tetragonal CuAl₃P₂Se₂ (P4̄m2), +2% biaxial strain parallel to (001) by r²SCAN → mean atomic volume 21 A^3/atom
B2 RhIn, +0.8% biaxial strain parallel to (110) by HSE → min. optical phonon freq. at Γ (imag. as negative) 162.7 cm-1
diamond (carbon), -2.4% axial strain in the [111] direction by HSE → calculated VBM–CBM gap 5.4 eV; vs expt.: unstrained C (diamond, Fd-3m): band gap = 5.5 eV (bulk)
hexagonal WMoS₄ (P6̄m2), +4.5% biaxial strain parallel to (0001) by vdW-DF-cx → calculated E_g (direct) 1.115 eV; vs expt.: unstrained WMoS4 (alloy, P63/mmc): smallest direct gap = 1.85 eV (photoluminescence)
tetragonal MnPt₂Ga (P4/mmm) by GGA-PBEsol (remark: not the ground state) → C12 162.4 GPa, C13 160.4 GPa, C33 308.8 GPa, C44 89.05 GPa, maximum atom-resolved spin moment 3.749 μ_B, Hill-averaged Poisson ratio 0.316
RhP (P63/mmc) by r²SCAN → mean density of states in a window of roughly ±0.2 eV centred on E_F 0.566 states/eV per atom, mean carrier speed at the Fermi energy 5.868 10⁵ m/s
monoclinic Te₃SeO₈ (C2) by GGA-PBEsol → heat of formation -1.0 eV/atom
hcp nickel (P6₃/mmc) by PET-OMat-S (machine-learned potential) → min. optical phonon freq. at Γ (imag. as negative) 130.8 cm-1
cubic Mg₃ZnSe₄ (P4̄3m) by PBEsol+D3(BJ) → CBM effective mass 0.16 m_0
tetragonal Cu₃ZnAl₂ (P4/mmm) by GGA-PBEsol → min. optical phonon freq. at Γ (imag. as negative) 114.5 cm-1
cubic lithium oxide (Fm3̄m), -3% biaxial strain parallel to (110) by WC → E(ε) − E(0) 9.159 meV per atom, avg. in-plane stress (+ = tension) -6.163 GPa
MgCd4Se5 (R3m) by r²SCAN → heat of formation -0.9 eV/atom